| crystal | symmetry | system | method | remark | result | measured |
|---|---|---|---|---|---|---|
| ordered BaSe1.5S0.5 | No. 7 | - | PBE0 | doubtful: it includes the strain energy of another functional's geometry | ΔE_mix vs. C2/c BaSe2 and C2/c BaS2 11.89 meV/atom | - |
| Sr2TiSnO6 | I4/m | (100) surface, 5.7 Å film | WC | - | IP 5.20 eV | - |
| cubic AlSb | - | (110)-oriented surface, d_slab = 6.6 Å | PET-MAD-S 1.6+D3(BJ) (machine-learned potential) | - | γ_surf 0.78 J/m2 | - |
| ordered Mg0.75Zn0.25O | No. 187 | neutral Zn antisite on the Mg site (site 1 of 2), 32-atom cell, μi = μi(pure element) | DFT (LDA) | doubtful: it includes the strain energy of another functional's geometry | ΔEf 2.49 eV | - |
| η2-AlCu | - | (100)-oriented surface, d_slab = 15.9 Å | DFT-PBE | - | calculated band gap 0.00 eV | bulk AlCu (C2/m): band gap = 0 eV (metallic, no gap) |
| ordered Ge0.5Si0.5O2 | No. 4 | (100)-oriented surface, d_slab = 4.4 Å | DFT-PBE | doubtful: it includes the strain energy of another functional's geometry | γ_surf 0.47 J/m2 | - |
| Nb3CN2 | No. 139 | Nb-site Ta (next to 1 C and 5 N), 6.67% Ta doping | DFT-PBEsol | doubtful: the cells may differ in a second way, such as a distortion that only some of them made, so their differences needn't come from the stated change | near-Fermi-level density of states (DOS, window half-width ≈ 0.4 eV) 0.398 states/eV per atom | - |
| Sc3Ta3Al2N2 | Amm2 | Zn substituting for Al (11-fold site), 1 in 6 | SevenNet-l3i5 (machine-learned potential) | - | substitution energy E_sub 0.38 eV | - |
| ordered AlP0.2As0.8 | No. 44 | (100)-oriented surface, d_slab = 4.0 Å | HSE06@PBE | - | IP 6.17 eV | - |
| zinc-blende GaP | F-43m | Al substituting for Ga, 1 in 16 | DFT-PBEsol | - | calculated widest band gap in the vicinity of the Fermi level 1.461 eV; calculated HOMO-LUMO energy gap ΔEHL 1.461 eV | undoped GaP (F-43m): band gap = 2.26 eV (300 K) |
| ScGaAlN3 | No. 107 | (110)-oriented surface, d_slab = 8.6 Å | CHGNet 0.3.0 (machine-learned potential) | - | γ_surf 0.33 J/m2 | - |
| InGaSe2 | R3m | sheet, 3 layers | revTPSS | doubtful | electron affinity χ 4.29 eV | - |